Simulation summary

With MACE-MPA-0 (machine-learned potential), we obtain for the (110) surface of InLiO [P4/mmm] (6.4 Å film) a surface energy of 0.59 J/m2. With DFT-PBE, we obtain for CdSnTe<sub>2</sub> [P2/m] a lattice constant a of 6.262 Å, a lattice constant b of 6.262 Å and a lattice constant c of 9.882 Å. Calculations on ZrMoN<sub>2</sub> [P-6m2] with DFT-PBEsol yield a density of states within about 0.2 eV of the Fermi level of 0.263 states/eV per atom, a shear modulus (Hill average) of 180.1 GPa, a Young's modulus (Hill average) of 450.5 GPa, an elastic constant C11 of 520.9 GPa, an elastic constant C12 of 174.9 GPa and an elastic constant C13 of 177.7 GPa. With DFT-PBE, we obtain for the Se<sub>I</sub> defect in KI [Fm-3m] (1 in 16) a net spin moment of the cell of 0.998 μB and a largest spin moment on one atom of 0.479 μB. With PBE+D3(BJ), we obtain for a sheet of Mo3SnTe8 [Pm] (2 layers) (remark: doubtful) a work function of 4.55 eV. Calculations on In<sub>3</sub>AlGa<sub>2</sub>P<sub>3</sub>As<sub>3</sub> [P31m] with DFT-PBE yield a bulk modulus of 57 GPa. With PW91, we obtain for the bcc Au(110) surface (4.7 Å film) a work function of 5.33 eV. In the lab, Au (fcc, Fm-3m) shows a work function of 5.37 eV ((110) face). Calculations on the V<sub>N</sub><sup>0</sup> defect in ordered Zr<sub>0.5</sub>Ti<sub>0.5</sub>N [R-3m] (28-atom cell) with DFT-PBEsol yield a density of states within about 0.4 eV of the Fermi level of 0.392 states/eV per atom. Calculations on a neutral O vacancy in Al2CO [P-6m2] (32-atom cell, from the pure elements) with DFT (LDA) (remark: doubtful: it includes the strain energy of another functional's geometry) yield a formation energy of 5.99 eV. With DFT (LDA), we obtain for the Ni<sub>2</sub>Au(100) surface [C2/m] (19.6 Å film) (remark: doubtful: it includes the strain energy of another functional's geometry) a surface energy of 1.71 J/m2. With DFT-PBEsol, we obtain for the Te<sub>Se</sub> defect in CsMo<sub>3</sub>Se<sub>3</sub> [P6<sub>3</sub>/m] (1 in 12) a lattice constant a of 9.627 Å, a lattice constant c of 4.479 Å, a mean distance from the doped site to its 4 nearest neighbours of 2.812 Å and a change in volume per atom of 1.364 %. Calculations on AuCuSn<sub>2</sub> [Imm2] with BLYP (remark: doubtful: it includes the strain energy of another functional's geometry) yield a formation energy of 0.05 eV/atom. With DFT-PBEsol, we obtain for the (100) surface of PtAuSn8 [C222] (9.7 Å film) (remark: doubtful: the cells may differ in a second way, such as a distortion that only some of them made, so their differences needn't come from the stated change) a surface energy of 0.77 J/m2. With HSE06@PBE, we obtain for CuAu-ordered Ga<sub>0.5</sub>Al<sub>0.5</sub>N [P-4m2] a calculated widest gap near the Fermi level of 4.177 eV and a calculated gap between filled and empty levels of 4.177 eV. With MS2, we obtain for SnPbGe<sub>2</sub>Si<sub>2</sub> [P1] a density of states within about 0.4 eV of the Fermi level of 0.211 states/eV per atom. Calculations on Sb substituting for Ge in SnGeSi2O8 [C2] (1 in 4) with optB88-vdW yield a net spin moment of the cell of 1 μB and a largest spin moment on one atom of 0.315 μB. Calculations on a free-standing 2D crystal of ordered InSe<sub>0.5</sub>S<sub>0.5</sub> [R3m] (2 layers) with PBE+D3(BJ) (remark: doubtful) yield an electron affinity of 4.85 eV. Calculations on the (110) surface of CsRbCl2 [P4/mmm] (10.1 Å film) with PBE+D3(BJ) yield an electron affinity of 1.15 eV. With DFT-PBE, we obtain for the V<sub>N</sub><sup>0</sup> defect (site 8 of 8) in ordered Sn<sub>0.5</sub>GeSi<sub>1.5</sub>N<sub>4</sub> [Pm] (28-atom cell, from the pure elements) a formation energy of 4.99 eV. With DFT-PBEsol, we obtain for the B<sub>3</sub>Sb<sub>2</sub>As(100) surface [Imm2] (7.2 Å film) an electron affinity of 4.70 eV. Calculations on Mo [R-3m] with revPBE yield a density of states within about 0.4 eV of the Fermi level of 0.649 states/eV per atom. With vdW-DF, we obtain for the (001) surface of rock-salt ZrN [Fm-3m] (11.5 Å film) a calculated band gap of 0.00 eV. In the lab, bulk ZrN (Fm-3m) shows a band gap of 0 eV (a metal, no gap). Calculations on CdHgZnTe3 [P3m1] with MACE-MPA-0 (machine-learned potential) (remark: without LO-TO splitting) yield a highest zone-center phonon of 163 cm-1. Calculations on the V<sub>In</sub><sup>0</sup> defect (site 2 of 2) in epsilon-InSe (32-atom cell, Se-rich) with PET-OMat-S+D3(BJ) (machine-learned potential) yield a formation energy of 1.27 eV.